Simulation summary

1. ordered Mg0.25Hg0.75Se in No. 215, Ni incorporated on the Mg sublattice: r2SCAN+rVV10 with HSE06 band edges emission width at 300 K (electron capture at charge +1) 0.26 eV
2. Be3Te4Zn (100) surface in No. 215, terminated by a half layer of Be over 2 Te, from the bulk band edges: r2SCAN meta-GGA electron affinity 2.94 eV
3. post-perovskite CaO3Sn (011) surface, terminated by O over O and O, from the bulk band edges: r2SCAN meta-GGA ionization energy 7.64 eV; vs experiment: CaO3Sn (Pnma): ionisation energy = 8.305 eV (film, 12 nm, in situ UPS)
4. beta-Li3O4Ta, Mg incorporated on the Li sublattice, frac. coords [0.04, 0.1, 0.13], Wyckoff symbol 8f: r2SCAN with HSE06 band edges (remark: further charges may be stable) emission width at 300 K (hole capture at charge 0) 0.78 eV